First-principles data

r2SCAN+rVV10 run on potassium mercury chloride K2Hg5Cl12 (F-43m) finished: formation enthalpy = -0.96 eV per atom
HSE06 run on CuAlS2 (P3m1) finished: computed band gap = 2.29 eV; vs experiment: CuAlS2 (I-42d): band gap 3.35 eV
r2SCAN run on NaCl (I4/mcm) finished: magnetization M = 0.00 μB/atom
r2SCAN+U+rVV10 run on titanium vanadium iodide TiV2I6 (P-31m) finished: maximum on-site magnetic moment = 2.69 Bohr magnetons, saturation magnetic polarisation Js = 0.00 T, lowest energy among non-FM spin configurations, referenced to FM = -11 meV per magnetic atom
r2SCAN+D4 run on C2Cl10O2Pt5 (P1) finished: V/N = 22.8 A^3/atom
r2SCAN run on iron(III) oxyfluoride (I4_1md) finished: V/N = 10.9 A^3/atom
r2SCAN+rVV10 run on silver nickel fluoride AgNi2F6 (P2_1/c) finished: maximum on-site magnetic moment = 1.67 Bohr magnetons, saturation magnetic polarisation Js = 0.00 T, lowest energy among non-FM spin configurations, referenced to FM = -28 meV per magnetic atom
r2SCAN+rVV10 run on AsO2Tl (Cc) finished: V/N = 18.6 A^3/atom
r2SCAN+rVV10 run on ClF2GeRb (P2_1/m) finished: V/N = 22.6 A^3/atom
r2SCAN+rVV10 run on RbYSe2 (R-3m) finished: theoretical density = 4.57 g/cm³, decomposition energy (negative if stable) = -173 meV/atom, cohesive energy per atom = 4.69 eV per atom
PBE run on europium ruthenium rhodium silicide Eu2RuRhSi2 (P-4m2) finished: V/N = 20.8 A^3/atom
r2SCAN+rVV10 run on AlKS6Si2 (P1) finished: V/N = 22.6 A^3/atom
r2SCAN+U run on MnSbOF5 (P1) finished: theoretical density = 4.24 g/cm³
r2SCAN run on AlB4NO6 (F-43m) finished: magnetization M = 0.00 μB/atom
r2SCAN+U run on manganese palladium fluoride Mn3Pd2F10 (Pnnm) finished: theoretical density = 4.66 g/cm³, decomposition energy (negative if stable) = 17 meV/atom
HSE06 run on As2Se2Te (R3m) finished: computed band gap = 0.86 eV; vs experiment: As2Se2Te (amorphous): optical gap 1.01 eV (optical absorption edge)
r2SCAN+U run on radium cobalt oxide Ra3CoO4 (C2/c) finished: V/N = 20.3 A^3/atom
r2SCAN run on Ti-Tc-Al compound TiTcAl6 (P4/mmm) (remark: the magnetic order is undecided) finished: maximum on-site magnetic moment = 0.90 Bohr magnetons, saturation magnetic polarisation Js = 0.00 T, modulus of the electron spin polarization P(EF) = 0.0 %, lowest energy among non-FM spin configurations, referenced to FM = -1 meV per magnetic atom
r2SCANh run on F8MnSb (C2) finished: magnetization M = 0.00 μB/atom
r2SCAN run on Li-Sm-Ir compound Li11Sm2Ir3 (P4/mmm) (remark: 4f moments left out) finished: magnetization M = 0.00 μB/atom
r2SCAN run on niobium nickel antimonide NbNi6Sb (Pmm2) finished: magnetization M = 0.00 μB/atom
r2SCAN run on LaCo2Ni3 (Cmmm) finished: magnetization M = 0.72 μB/atom
PBE run on ClCrSe (Pnma) finished: formation enthalpy = -0.79 eV per atom
PBE run on cobalt osmium oxide CoOsO4 (I-4) finished: computed band gap = 0.00 eV